{"compound": "trigonal In3NSb2", "space_group": "#156", "method": "DFT-LDA", "D(E) averaged from about 0.4 eV below to about 0.4 eV above EF [states/eV per atom]": 0.192}
{"compound": "Nb2AsP", "space_group": "Pmc21", "method": "PET-OMAD-S (machine-learned potential)", "G_VRH [GPa]": 71.37, "E_Hill [GPa]": 183.7, "polycrystalline Poisson's ratio ν (Hill average)": 0.287, "vL (polycrystal) [km/s]": 5.739, "speed of sound (shear waves, polycrystal) [km/s]": 3.137, "θD from the mean sound velocity [K]": 407.5}
{"compound": "monoclinic Ge2STeSe2", "space_group": "#8", "method": "DFT-LDA", "me* [mₑ]": 0.47}
{"compound": "chalcopyrite CuGaSe2", "space_group": "I-42d", "system": "-0.5% biaxial strain in the (100) plane", "method": "HISS", "cell volume per atom [Å^3/atom]": 22, "observed": "unstrained CuGaSe2 (I-42d): volume 21.76 Å³/atom (293 K, diffraction)"}
{"compound": "monoclinic HfSn2S5Se", "space_group": "#8", "system": "uniaxial [001] strain of -3%", "method": "r2SCAN+D3(BJ)", "remark": "without LO-TO splitting", "highest optical phonon frequency at Γ [cm⁻¹]": 334}
{"compound": "trigonal RaMgPH", "space_group": "#156", "system": "biaxially strained by +1% in the (0001) plane, cell otherwise fixed", "method": "r2SCAN+D3(BJ)", "strain energy per atom [meV atom⁻¹]": 1.890, "average in-plane normal stress (+ tensile, − compressive) [GPa]": 1.325}
{"compound": "hexagonal CrB2", "space_group": "#194", "method": "r2SCAN meta-GGA", "remark": "without LO-TO splitting", "highest optical phonon frequency at Γ [cm⁻¹]": 1049}
{"compound": "trigonal Sr3Ti2HfO9", "space_group": "#164", "method": "r2SCAN meta-GGA", "heat of formation [eV atom⁻¹]": -3.5}
{"compound": "TaZnAl", "space_group": "P4/nmm", "method": "WC", "D(E) averaged from about 0.2 eV below to about 0.2 eV above EF [states/eV per atom]": 0.487}
{"compound": "cubic PtCd2", "space_group": "#225", "method": "DFT (PBEsol)", "heat of formation [eV atom⁻¹]": -0.2}
{"compound": "MnCoTe", "space_group": "F-43m", "system": "+1.5% uniaxial strain along [111]", "method": "r2SCAN meta-GGA", "length of lattice vector a [angstrom]": 5.858, "crystal density [g cm⁻³]": 7.981, "average nearest-neighbor distance [angstrom]": 2.529, "minimum distance from Mn to its nearest neighbors [angstrom]": 2.529, "distance from manganese to the furthest atom in its first coordination sphere [angstrom]": 2.560, "mean ε_trans [%]": -0.437}
{"compound": "Ti2Te", "space_group": "P63/mmc", "method": "r2SCAN meta-GGA", "remark": "without LO-TO splitting", "highest optical phonon frequency at Γ [cm⁻¹]": 321}
{"compound": "tetragonal Zr2VSi2", "space_group": "#127", "system": "same cell size and shape as Nb2VSi2", "method": "MS-PBEl", "D(E) averaged from about 0.2 eV below to about 0.2 eV above EF [states/eV per atom]": 0.481}
{"compound": "Y6Ru4AgAu", "space_group": "I4/mmm", "method": "DFT-LDA", "D(E) averaged from about 0.4 eV below to about 0.4 eV above EF [states/eV per atom]": 0.547}
{"compound": "tetragonal LiCa2BiO", "space_group": "#123", "method": "DFT (PBEsol)", "theoretical Eg (direct) [eV]": 0.229}
{"compound": "hexagonal Sr3ZnMg3Si2", "space_group": "#189", "method": "DFT (PBEsol)", "cell volume per atom [Å^3/atom]": 25}